| Formula | Symmetry | System | experiment | Theory | Result |
|---|---|---|---|---|---|
| trigonal lanthanum yttrium lutetium oxide (LaY2LuO6) | P3m1 | -1.5% biaxial strain in the (0001) plane, other dimensions held | - | HSE06 | calculated lowest direct bandgap 5.856 eV; strain energy per atom 7.972 meV per atom; mean biaxial stress (tension positive) -6.292 GPa |
| tetragonal gallium mononitride (GaN) | P42/mnm | at 12 GPa | GaN (hexagonal, P63mc) at ambient pressure: band gap = 3.44 eV (298 K) | HSEsol | calculated lowest direct bandgap 3.505 eV |
| tetragonal cadmium selenogallate (CdGa2Se4) | P-42m | on the lattice of ZnGa2Se4 | unstrained CdGa2Se4 (I-4): smallest direct gap = 2.41 eV (optical absorption) | HISS | calculated lowest direct bandgap 2.644 eV |
| rhombohedral lanthanum fluoroselenide (LaSeF) | R-3m | - | LaSeF (P4/nmm): band gap = 2.2 eV | LC-ωPBE | calculated lowest direct bandgap 8.428 eV |